Calculated properties

[HSE06] ordered Mg0.4Cd0.6Se0.2Te0.8 (No. 160), ε_biax = +0.8% in the (10-10) plane: volume per atom = 33.6 A^3/atom
[TPSS] L10 NiFe (P4/mmm), -1.5% uniaxial strain along [100]: volume per atom = 10.9 A^3/atom; vs measured: unstrained NiFe (P4/mmm): volume 11.49 Å³/atom (diffraction)
[PET-OMat-S (machine-learned potential)] CaGa3 (No. 221): Voigt–Reuss–Hill shear modulus = 24.66 GPa, Hill Young's modulus EH = 60.96 GPa, elastic stiffness c11 = 64.74 GPa, elastic stiffness c12 = 25.36 GPa, elastic stiffness c44 = 28.66 GPa, Poisson's ratio (Hill) = 0.236
[r2SCAN] ZnGaAlS2O2 (C2), -2% biaxial strain in the (001) plane: volume per atom = 16.0 A^3/atom
[PET-OMat-S (machine-learned potential)] NbV2Si (Ama2): bulk modulus B0 = 172 GPa
[r2SCAN] RbInPH (No. 186): lowest optical-branch frequency at the BZ center (negative for an imaginary mode) = 46.80 cm-1, average high-frequency dielectric constant = 5.863, directionally averaged long-wavelength refractive index = 2.421
[HSE06] MnFe2Co3 (No. 123): vt (polycrystal) = 3.816 km s⁻¹, Debye temperature ΘD from the average sound velocity = 547.2 K
[HSE12+SOC] TiVSi2 (No. 71): computed band gap Eg = 0.00 eV
[rVV10] NaTaOCl4 (No. 5): ΔHf = -1.99 eV/atom
[PBEsol+U] Fr2CuAgO4 (No. 38): volume per atom = 23.6 A^3/atom
[LDA (VWN)] CrSnO2 (No. 194), ε_biax = +1.5% in the (11-20) plane: largest on-site spin moment = 2.629 μB
[SevenNet-l3i5 (machine-learned potential)] TaHf2Mo3Al2 (No. 5): lowest optical-branch frequency at the BZ center (negative for an imaginary mode) = 96.52 cm-1
[PBEsol] Ta2VC2Si (No. 107): electronic DOS in a window of about ±0.2 eV centered on the Fermi energy = 0.425 states/eV per atom, Voigt–Reuss–Hill shear modulus = 113.7 GPa, Hill Young's modulus EH = 289.3 GPa, elastic stiffness c11 = 427.2 GPa, elastic stiffness c12 = 186.4 GPa, elastic stiffness c13 = 81.79 GPa
[SevenNet-l3i5+D3(BJ) (machine-learned potential)] chalcopyrite MgSiAs2, ε_biax = -3% in the (001) plane: energy difference ΔE with respect to the unstrained lattice = 7.183 meV/atom, mean in-plane normal stress in the tension-positive convention = -1.617 GPa
[r²SCAN+D3(BJ)] GaBr2I (No. 12), at 2 gigapascals: volume per atom = 32.5 A^3/atom
[LDA] Sb2OSe2 (C2/m): lowest optical-branch frequency at the BZ center (negative for an imaginary mode) = 48.42 cm-1
[HSE06] SrLaAg2P2 (No. 164) (remark: doubtful: it includes the strain energy of another functional's geometry): ΔHf = -0.87 eV/atom
[PBEsol] ordered Al0.25In0.75P0.75Sb0.25 (No. 6), ε_[100] = -1.2%, uniaxial: energy difference ΔE with respect to the unstrained lattice = 0.635 meV/atom, uniaxial stress (tension positive) = -0.641 GPa
[TM] CsAgSn2O3 (No. 5): computed lowest direct bandgap = 1.210 eV
[HSE06] antiperovskite Ce3InN (remark: doubtful): ΔHf = -1.43 eV/atom
[optPBE-vdW] MgTiIrZn (No. 216): electronic DOS in a window of about ±0.2 eV centered on the Fermi energy = 0.791 states/eV per atom, average vF = 3.112 10⁵ m/s
[HSE06] ScVO4 (No. 13), ε_[010] = -2.4%, uniaxial: computed band gap Eg = 3.35 eV; vs measured: unstrained ScVO4 (I41/amd): optical gap 3.49 eV (77 K, lowest band of the luminescence excitation spectrum)
[vdW-DF] MgTe (F-43m), +2.4% uniaxial strain along [110], other dimensions held: energy difference ΔE with respect to the unstrained lattice = 3.575 meV/atom, uniaxial stress (tension positive) = 1.320 GPa
[PBEsol] Hf3C (No. 71): lowest optical-branch frequency at the BZ center (negative for an imaginary mode) = 108.8 cm-1
[r2SCAN] ZnAlAsSe (No. 160), ε_biax = -1% in the (0001) plane: a-axis lattice constant = 3.969 Å, unit-cell parameter c = 19.73 Å, ρ_calc = 4.558 g/cm^3, average nearest-neighbour interatomic distance = 2.425 Å, min. Zn–1NN distance = 2.420 Å, d_max from Zn to its first coordination shell = 2.472 Å
[r2SCAN] Mg4NiRh (No. 65): electronic DOS in a window of about ±0.2 eV centered on the Fermi energy = 0.362 states/eV per atom
[r2SCAN] Y2SbTe (No. 160): phonon resistivity ρph perpendicular to c at T = 300 K = 47.75 μΩ·cm, phonon contribution to the c-axis resistivity at 300 K = 176.2 μΩ·cm, EPC constant λ = 0.423, electron mean free path at 300 K = 4.054 nm
[rev-vdW-DF2] LaOsSi3 (No. 107), ε_biax = -3% in the (001) plane: electronic DOS in a window of about ±0.2 eV centered on the Fermi energy = 0.389 states/eV per atom, energy difference ΔE with respect to the unstrained lattice = 22.83 meV/atom, mean in-plane normal stress in the tension-positive convention = -6.993 GPa
[r2SCAN] VOsPt2 (No. 123): ρ_calc = 18.32 g/cm^3, average nearest-neighbour interatomic distance = 2.681 Å, a-axis lattice constant = 3.791 Å, unit-cell parameter c = 3.982 Å, mean Os-site bond distance (CN = 12) = 2.726 Å
[SevenNet-l3i5 (machine-learned potential)] Au2AgCuIn2 (No. 115): lowest optical-branch frequency at the BZ center (negative for an imaginary mode) = 45.52 cm-1
[r2SCAN] KCd2InSe4 (No. 121), ε_biax = +3% in the (001) plane: lowest optical-branch frequency at the BZ center (negative for an imaginary mode) = 42.15 cm-1
[PET-OMAD-S (machine-learned potential)] A15 Nb3Si (Pm-3n), +3% biaxial strain in the (001) plane: energy difference ΔE with respect to the unstrained lattice = 26.38 meV/atom, mean in-plane normal stress in the tension-positive convention = 8.382 GPa